First-principles data

## MgCuGa2 [No. 160]
DFT (r2SCAN) results
number of 3d electrons per copper atom in filled states: 9.7
centre of gravity of the occupied Cu 3d states with respect to the Fermi energy: -3.90 eV
number of 4s electrons per gallium atom in filled states: 1.3
centre of gravity of the occupied Ga 4s states with respect to the Fermi energy: -6.51 eV
number of 4p electrons per gallium atom in filled states: 2.6
centre of gravity of the occupied Ga 4p states with respect to the Fermi energy: -3.52 eV

## Hg2SnSe4 [No. 82]
r²SCAN+rVV10 results
mean atomic volume: 28.1 A^3/atom
expt.: volume 27.55 Å³/atom (diffraction)

## PbCu2TeO6 [No. 1]
DFT (r2SCAN) results
hole effective mass at 17° from the a* axis: 1.8 mₑ
hole effective mass m_h* at 17° from the b* axis: 4.2 mₑ
effective hole mass along a direction tilted 17° from the c axis: 16 mₑ

## Y3Au2Ge4 [No. 12]
DFT (r2SCAN) results
formation enthalpy: -0.82 eV atom⁻¹

## La6As2Se3S [No. 12]
r²SCAN+rVV10 results
mean atomic volume: 28.1 A^3/atom

## C14H12CdN6O6 [No. 14]
DFT (r2SCAN) results
non-SOC r2SCAN band gap: 2.37 eV

## HoAgSe2 [No. 19]
DFT (r2SCAN) results
⟨V_Bader⟩(Ag): 21.6 Å3
⟨V_Bader⟩(Ho): 15.9 Å3
⟨V_Bader⟩(Se): 30.4 Å3

## Mg2PdZn2 [C2/c]
DFT (r2SCAN) results
Pd 4d PDOS at E_F (states/eV/Pd atom): 0.12
Zn 3d PDOS at E_F (states/eV/Zn atom): 0.006